C6H5OF (P21) by r²SCAN+rVV10 → volume 9 A^3/atom
CsCmTe2 (P63/mmc) by r²SCAN+rVV10 → volume 40 A^3/atom
YTa3O9 (yttrium tantalum oxide) (Pnma) by r²SCAN → volume 12 A^3/atom
BaGeTeO6 (P-6c2) by r²SCAN → volume 15 A^3/atom
Ca3Bi2O (calcium bismuth oxide) (Cmcm) by r²SCAN+rVV10 → volume 26 A^3/atom
GdBi3V4O16 (gadolinium bismuth vanadium oxide) (C222) by r²SCAN → volume 14 A^3/atom
Mg2Rh5SnP2 (P4/mbm) by r²SCAN → volume 15 A^3/atom
Ta2VCr3 (R-3m) by r²SCAN → volume 14 A^3/atom
Rb4PbO3 (rubidium lead oxide) (Pbca) by r²SCAN → volume 25 A^3/atom; vs experiment: volume 24.84 Å³/atom (diffraction)
PbTcBr6 (lead technetium bromide) (C2/m) by r²SCAN+rVV10 → volume 35 A^3/atom
K2NaPuO5 (potassium sodium plutonium oxide) (Immm) by r²SCAN → volume 17 A^3/atom
Mn3VO6 (manganese vanadium oxide) (Cmc21) by r²SCAN+U → volume 12 A^3/atom
Tl2CdUS4 (P2/m) by r²SCAN+rVV10 → volume 25 A^3/atom
YZrGa4 (I-4m2) by r²SCAN → volume 19 A^3/atom
intermetallic Ca2Co (I4/mmm) by r²SCAN → volume 28 A^3/atom
Tl2SrVCl6 (thallium strontium vanadium chloride) (R-3) by r²SCAN+U+rVV10 → volume 28 A^3/atom
Ca6Al2NF (Fm-3m) by r²SCAN → volume 24 A^3/atom
Hf3CuO (hafnium copper oxide) (Cmcm) by r²SCAN → volume 16 A^3/atom
CoAu5Zn6 (C2/m) by r²SCAN → volume 15 A^3/atom
La3YRu8P8 (lanthanum yttrium ruthenium phosphide) (P4/mmm) by r²SCAN → volume 17 A^3/atom
intermetallic CrRhIr3 (Cm) by r²SCAN → volume 14 A^3/atom
Ba3B2Se6 (C2/m) by r²SCAN+rVV10 → volume 30 A^3/atom
Sc4InBiO (scandium indium bismuth oxide) (Cmcm) by r²SCAN → volume 21 A^3/atom
YFeSi2 (P21/m) by r²SCAN → volume 16 A^3/atom
intermetallic Sc2InAl (Cmmm) by r²SCAN → volume 21 A^3/atom
Tl2SrO4 (thallium strontium oxide) (Pnma) by r²SCAN → volume 15 A^3/atom; vs experiment: volume 14.27 Å³/atom (diffraction)
C26H22Br2N2O4 (P-1) by r²SCAN+rVV10 → volume 10 A^3/atom
AuCr2S4 (gold chromium sulfide) (Fd-3m) by r²SCAN → volume 18 A^3/atom
intermetallic TiMoCu (P4/nmm) by r²SCAN → volume 14 A^3/atom
La2RhAl3 (R-3m) by r²SCAN → volume 21 A^3/atom
intermetallic YIrInGa4 (P4/mmm) by r²SCAN → volume 19 A^3/atom
Sr2CeTaO6 (P21/c) by r²SCAN+U → volume 15 A^3/atom